First-principles data

| formula | space group | system | measured | functional | remark | result |
|---|---|---|---|---|---|---|
| Rb2KInBr4 | P2/m | +2% [001] uniaxial strain | - | PBEsol | - | strain energy 0.612 meV per atom; axial stress under uniaxial loading (tensile positive) 0.268 GPa |
| CdCo3Al2 | P4/mmm | - | - | HSE06 | - | calculated energy band gap 0.00 eV |
| CsCa4As3 | P4/mmm | - | - | evGW0@r²SCAN | - | calculated min. direct gap 1.804 eV |
| MgSe2 | Pnnm | - | - | HISS+SOC | - | cell volume per atom 23.0 Å^3/atom |
| ScHf3Nb2 | P-62m | - | - | MS2 | doubtful: it includes the strain energy of another functional's geometry | ΔHf 0.15 eV/atom |
| Ni3S2 | R32 | - | band gap = 0 eV (a metal, no gap) | HSE03 | - | calculated energy band gap 0.00 eV |
| AlGaNAs | Pmc21 | - | - | r2SCAN | - | cell volume per atom 15.9 Å^3/atom |
| In2AlNSb2 | P3m1 | - | - | PET-MAD-S 1.6 (machine-learned potential) | - | cell volume per atom 25.8 Å^3/atom |
| K2NiF4-type barium orthostannate | - | - | - | PBEsol | - | lowest ω_opt(Γ) (< 0 if imaginary) 86.31 cm⁻¹; average lattice thermal conductivity at 300 K 4.336 W/(m·K); lattice thermal conductivity perpendicular to the c axis at 300 K 4.647 W/(m·K); c-axis component of the lattice thermal conductivity tensor at 300 K 3.714 W/(m·K); average lattice thermal conductivity of the isotopically pure crystal at 300 K 4.354 W/(m·K) |
| MgZn4Se3Te2 | R3m | +2% (0001) biaxial strain | - | PBEsol | - | cell volume per atom 26.1 Å^3/atom |
| Hf3Pt3Ge2C | I-4m2 | - | - | PBEsol | - | cell volume per atom 18.1 Å^3/atom |
| ScAl2Si2 | P-3m1 | - | - | r2SCAN | - | D(E) averaged from about 0.2 eV below to about 0.2 eV above EF 0.344 states/eV per atom; directionally averaged bare plasma frequency 4.541 eV; intraband plasma energy for polarisation parallel to the basal plane 5.476 eV; c-axis Drude plasma frequency 1.375 eV; mean ρ0 × λ over crystal directions 17.00 10⁻¹⁶ Ω m²; bulk resistivity × MFP, basal plane 11.84 10⁻¹⁶ Ω m² |
| MgCdSc8Zr2 | I4/mmm | +1.6% (110) biaxial strain | - | SCAN+rVV10 | - | D(E) averaged from about 0.4 eV below to about 0.4 eV above EF 1.367 states/eV per atom |
| RuPt3 | Pm-3m | - | - | r2SCAN | - | cell volume per atom 14.9 Å^3/atom |
| VZrCrRu | P4mm | on the lattice of TaZrCrRu | - | WC | - | magnetic moment per atom 0.17 μB/atom |
| In5N3Sb2 | R-3m | - | - | HISS | - | cell volume per atom 18.1 Å^3/atom |
| Pb2Sn2Se2STe | Cm | +3% (001) biaxial strain | - | optB86b-vdW | - | calculated min. direct gap 0.391 eV |
| InMnGaF6 | P312 | +3% (0001) biaxial strain | - | HSE06+SOC | - | maximum spin magnetic moment on a single atom 4.657 μB; maximum magnitude of the site-projected orbital moment 0.000 μB |
| Li2AgBiBr6 | R3 | +2% (0001) biaxial strain | - | mTASK | - | calculated min. direct gap 3.974 eV |
| zinc-blende InP | F-43m | - | formation enthalpy = -0.46 eV/atom (298 K) | RPA@r²SCAN | - | ΔHf -0.31 eV/atom |
| Li2ScAlO4 | I-42m | - | - | HSE03 | - | calculated min. direct gap 6.562 eV |
| SrCaNi2Zn | Imm2 | - | - | PET-OMat-S (machine-learned potential) | - | ΔHf -0.17 eV/atom |
| MgIr2Sn2 | P-3m1 | +1.5% (11-20) biaxial strain | - | r2SCAN | - | out-of-plane strain normal to (11-20) -1.442 % |
| Hf3SnS8 | P2 | - | - | r2SCAN | - | cell volume per atom 22.1 Å^3/atom |